According to PBEsol, AgHI<sub>2</sub> in I4/mcm, No. 140 (remark: doubtful) has an orientationally averaged electronic relative permittivity ε<sub>r</sub>,∞ of 7.574 and a polarization-averaged long-wavelength refractive index of 2.752.
At the PET-MAD-S 1.6 (machine-learned potential) level, AlBN2 in P-4m2 (+1.5% biaxial strain in the (110) plane, other dimensions held) shows an energy relative to the unstrained structure of 7.050 meV per atom and a mean biaxial stress (tension positive) of 9.079 GPa.
According to r²SCAN, BeO<sub>2</sub> in Pa-3, No. 205 (+2% biaxial strain in the (001) plane, other dimensions held) has an energy relative to the unstrained structure of 7.594 meV per atom and a mean biaxial stress (tension positive) of 8.805 GPa.
At the rMS-RPBEl level, InAgPdCo in Pmmm, No. 47 shows a density of electronic states g(E) within roughly 0.2 eV on either side of the Fermi level of 0.405 states/eV per atom, a mean Fermi speed of 5.519 10⁵ m/s, a spin polarization P close to the Fermi level of -5.90 % and a maximum spin magnetic moment on a single atom of 1.835 μB.
At the r²SCAN level, AuNaF<sub>6</sub> in R-3m, No. 166 (at 1.5 GPa) shows a cell volume per atom of 12.9 Å3/atom.
According to PBEsol, Zn<sub>2</sub>Ni<sub>6</sub>N in P4/mmm, No. 123 has a cell volume per atom of 10.5 Å3/atom.
According to r²SCAN, GaAlN2 in R-3m has a frequency of the lowest Γ-point optical mode (negative values denote imaginary frequencies) of 191.5 cm⁻¹.
According to LDA, MoSi in P2<sub>1</sub>3, No. 198 (on the lattice of VSi) has a density of electronic states g(E) within roughly 0.2 eV on either side of the Fermi level of 0.599 states/eV per atom.
According to MGGAC, MgPbSrO<sub>2</sub>ICl in Cm, No. 8 has a hole effective mass m<sub>h</sub>* harmonically averaged over directions of 1.109 m₀.
Measurements on SiO2 (amorphous) find a band gap of 8.9 eV (approximate). At the HSE06 level, pyrite-type SiO<sub>2</sub> shows a computed bandgap energy of 6.64 eV.
According to LDA, Al<sub>2</sub>TiSr<sub>3</sub>O<sub>9</sub> in P-3m1, No. 164 has a computed bandgap energy of 0.00 eV.
According to HSE06, Au<sub>3</sub>Sr<sub>2</sub>Ge in R-3m, No. 166 (-0.75% biaxial strain in the (0001) plane) has a cell volume per atom of 22.9 Å3/atom.
At the r²SCAN level, AlGa<sub>3</sub>InN<sub>5</sub> in R3m, No. 160 (-1.6% biaxial strain in the (0001) plane) shows a cell volume per atom of 11.7 Å3/atom.
According to BLYP, SnAgKF<sub>6</sub> in P312, No. 149 has a frequency of the lowest Γ-point optical mode (negative values denote imaginary frequencies) of 38.58 cm⁻¹.
At the r²SCAN level, AgY<sub>2</sub>Si in Amm2, No. 38 shows a cell volume per atom of 23.8 Å3/atom.
According to HSE06, Zr2TaNb5O12 in P1 has a computed bandgap energy of 1.91 eV.
According to MACE-MPA-0 (machine-learned potential), zinc-blende CdTe in F-43m (+0.8% uniaxial strain along [110]) has a frequency of the lowest Γ-point optical mode (negative values denote imaginary frequencies) of 122.3 cm⁻¹.
In the lab, unstrained ZnSiP2 (I-42d) shows a smallest direct gap of 3.03 eV (80 K, thermoreflection). According to HSE12s, chalcopyrite ZnSiP<sub>2</sub> in I-42d, No. 122 (-3% uniaxial strain along [110]) has a computed minimum direct band gap of 1.963 eV, an energy relative to the unstrained structure of 8.291 meV per atom and a uniaxial stress σ (positive in tension) of -4.700 GPa.
At the HSEsol level, Mg4Rh3Cu in R-3m shows a computed bandgap energy of 0.00 eV.
At the LDA level, InCu in P63/mmc shows a frequency of the lowest Γ-point optical mode (negative values denote imaginary frequencies) of 109.0 cm⁻¹.
At the HSE06 level, Zn<sub>2</sub>Cd<sub>4</sub>Se<sub>2</sub>Te<sub>3</sub>S in P1, No. 1 shows an a of 7.092 Å, a b of 7.527 Å, a c lattice constant of 7.530 Å, a theoretical density of 5.472 g/cm³, a mean nearest-neighbour distance of 2.542 Å and a shortest Zn nearest-neighbour distance of 2.371 Å.
According to PBEsol+DMFT, PdRuO<sub>4</sub> in Cmmm, No. 65 has a largest persistent d-electron local moment in the paramagnet of 1.567 μB and a largest instantaneous d-shell moment m<sub>inst</sub> of 2.109 μB.
At the TM level, Cu<sub>2</sub>TiMg in Fm-3m, No. 225 shows a cell volume per atom of 14.2 Å3/atom.
At the SCAN level, NiTiBaAs<sub>2</sub> in I-4m2, No. 119 (remark: doubtful: it includes the strain energy of another functional's geometry) shows an E<sub>f</sub> of -1.02 eV per atom.
At the PET-OMAD-S (machine-learned potential) level, WSi in P4/nmm, No. 129 (+1% uniaxial strain along [100]) shows an energy relative to the unstrained structure of 0.876 meV per atom and a uniaxial stress σ (positive in tension) of 2.033 GPa.
According to PBEsol, GaAg<sub>2</sub>SrGe in Imm2, No. 44 has a density of electronic states g(E) within roughly 0.2 eV on either side of the Fermi level of 0.383 states/eV per atom, a Hill shear modulus of 23.66 GPa, a VRH Young's modulus of 63.50 GPa, a Poisson's ratio (Voigt–Reuss–Hill average) of 0.342, a longitudinal sound velocity v<sub>l</sub> (polycrystalline) of 3.751 km/s and a v<sub>t</sub> (polycrystal) of 1.839 km/s.
At the r²SCAN level, NbLaMg<sub>2</sub>O<sub>6</sub> in R3, No. 146 shows a frequency of the lowest Γ-point optical mode (negative values denote imaginary frequencies) of 113.0 cm⁻¹, an orientationally averaged electronic relative permittivity ε<sub>r</sub>,∞ of 4.189, a polarization-averaged long-wavelength refractive index of 2.047 and an extraordinary minus ordinary refractive index of -0.094.
In experiments on NaBr (Fm-3m), the band gap is 7.1 eV. At the r²SCAN level, NaCl-type NaBr shows a computed bandgap energy of 4.98 eV.
According to HSE06, ZrScAg2Ga2 in C2/m has a density of electronic states g(E) within roughly 0.4 eV on either side of the Fermi level of 0.515 states/eV per atom and a mixing energy relative to ScAgGa and ZrAgGa in the P63/mmc structure of 1.684 meV per atom.
According to PET-OMat-S (machine-learned potential), AlTe in R-3m, No. 166 (remark: doubtful: it includes the strain energy of another functional's geometry) has an E − E(R3m) of -1.37 meV per atom.
According to PBEsol, GeAl<sub>2</sub>O<sub>4</sub> in Ama2, No. 40 has a cell volume per atom of 13.7 Å3/atom.
According to SCAN, BiPb<sub>2</sub>SbSe<sub>5</sub> in Cm, No. 8 (on the lattice of Sn2BiSbSe5) has a computed minimum direct band gap of 0.461 eV.